Calculated properties

Ir$_2$V$_2$Y (I4/mmm, no. 139) / r2SCAN meta-GGA / highest spin moment in any atom-centred sphere 0.63 μ_B
Mn$_2$KCsCl$_6$ (C2/c, no. 15) / r2SCAN+U+rVV10 / highest spin moment in any atom-centred sphere 4.30 μ_B / stabilization energy of the best altermagnetic state over the best competing magnetic state -0.1 meV per magnetic atom
Cr$_5$S$_4$ (I4/m, no. 87) / r2SCAN meta-GGA / highest spin moment in any atom-centred sphere 3.23 μ_B
MnTi$_8$Ge$_2$ (Immm, no. 71) / r2SCAN meta-GGA / highest spin moment in any atom-centred sphere 0.87 μ_B
FeIrAl2 (Fm-3m) / r2SCAN meta-GGA / highest spin moment in any atom-centred sphere 1.21 μ_B
Al$_2$Co$_3$Sc (P$\bar{3}$m1, no. 164) / r2SCAN meta-GGA / highest spin moment in any atom-centred sphere 0.76 μ_B
Mn5Ga3 (Cmmm) / r2SCAN meta-GGA / highest spin moment in any atom-centred sphere 3.54 μ_B
Al$_4$Cr$_2$Hf (I4/mmm, no. 139) / r2SCAN meta-GGA / highest spin moment in any atom-centred sphere 2.75 μ_B
Mn$_2$O$_4$B (P2$_1$/c, no. 14) / r2SCAN+U / highest spin moment in any atom-centred sphere 4.16 μ_B / stabilization energy of the best altermagnetic state over the best competing magnetic state -12 meV per magnetic atom
FeNbHfSi$_2$ (C2/m, no. 12) / r2SCAN meta-GGA / highest spin moment in any atom-centred sphere 1.23 μ_B
AlPt$_6$V (P4/mmm, no. 123) / r2SCAN meta-GGA / highest spin moment in any atom-centred sphere 1.39 μ_B
Sr$_6$IrC$_2$N$_7$ (P2$_1$2$_1$2, no. 18) / r2SCAN meta-GGA / highest spin moment in any atom-centred sphere 0.68 μ_B / stabilization energy of the best altermagnetic state over the best competing magnetic state -29 meV per magnetic atom
NiV2Se4 (P-3m1) / r2SCAN+rVV10 / highest spin moment in any atom-centred sphere 1.68 μ_B
RhMnBaAs$_2$ (I$\bar{4}$m2, no. 119) / r2SCAN meta-GGA / highest spin moment in any atom-centred sphere 3.56 μ_B
Cu$_2$YO$_4$ (C2/c, no. 15) / r2SCAN meta-GGA / highest spin moment in any atom-centred sphere 0.57 μ_B / splitting between spin-up and spin-down bands averaged over the top 1 eV of filled states 0.036 eV / avg. spin splitting (CBM to CBM + 1 eV) 0.063 eV / stabilization energy of the best altermagnetic state over the best competing magnetic state 2.3 meV per magnetic atom
Fe$_2$CsS$_3$ (Cmcm, no. 63) / r2SCAN+rVV10 / highest spin moment in any atom-centred sphere 3.08 μ_B / stabilization energy of the best altermagnetic state over the best competing magnetic state -1.2 meV per magnetic atom
TiZr$_2$ScO (P4/mmm, no. 123) / r2SCAN meta-GGA / highest spin moment in any atom-centred sphere 0.96 μ_B
NbAmCu$_2$Ba$_2$O$_8$ (P4/mmm, no. 123) / r2SCAN+U / highest spin moment in any atom-centred sphere 5.44 μ_B
CaMnOS (P63mc) / r2SCAN meta-GGA / highest spin moment in any atom-centred sphere 3.67 μ_B / stabilization energy of the best altermagnetic state over the best competing magnetic state -114 meV per magnetic atom
AlFe$_3$Zr$_2$ (P6$_3$/mmc, no. 194) / r2SCAN meta-GGA / highest spin moment in any atom-centred sphere 2.33 μ_B / stabilization energy of the best altermagnetic state over the best competing magnetic state -302 meV per magnetic atom
MoAlBa$_2$O$_6$ (I4/mmm, no. 139) / r2SCAN+U / highest spin moment in any atom-centred sphere 0.52 μ_B
quaternary Heusler AlCoFeTa / r2SCAN meta-GGA / highest spin moment in any atom-centred sphere 1.37 μ_B
SnAl$_2$Ce$_2$ (Cmcm, no. 63) / r2SCAN meta-GGA / highest spin moment in any atom-centred sphere 1.19 μ_B
Sr2Ag3US6 (C2/m) / r2SCAN meta-GGA / highest spin moment in any atom-centred sphere 1.24 μ_B
YMn2Si3 (Cmcm) / r2SCAN meta-GGA / highest spin moment in any atom-centred sphere 1.98 μ_B / stabilization energy of the best altermagnetic state over the best competing magnetic state -321 meV per magnetic atom
FeBiBa$_2$O$_5$ (Cmc2$_1$, no. 36) / r2SCAN+U / highest spin moment in any atom-centred sphere 3.67 μ_B / stabilization energy of the best altermagnetic state over the best competing magnetic state -85 meV per magnetic atom
Rb2NiMnS4 (Fddd) / r2SCAN+rVV10 / highest spin moment in any atom-centred sphere 2.73 μ_B
AlTi2VO6 (P1) / r2SCAN+U / highest spin moment in any atom-centred sphere 2.00 μ_B
Cu$_3$CoLa$_4$ (P4/mmm, no. 123) / r2SCAN meta-GGA / highest spin moment in any atom-centred sphere 1.56 μ_B
UCu5 (F-43m) / r2SCAN meta-GGA / highest spin moment in any atom-centred sphere 2.19 μ_B [measured: ordered moment = 0.9 μB (for U, 4.2 K, neutron powder diffraction)]
Co$_2$LaSr$_3$O$_8$ (Cm, no. 8) / r2SCAN+U / highest spin moment in any atom-centred sphere 2.84 μ_B
CaNi$_2$P$_2$O$_8$ (R$\bar{3}$, no. 148) / r2SCAN+U / highest spin moment in any atom-centred sphere 1.72 μ_B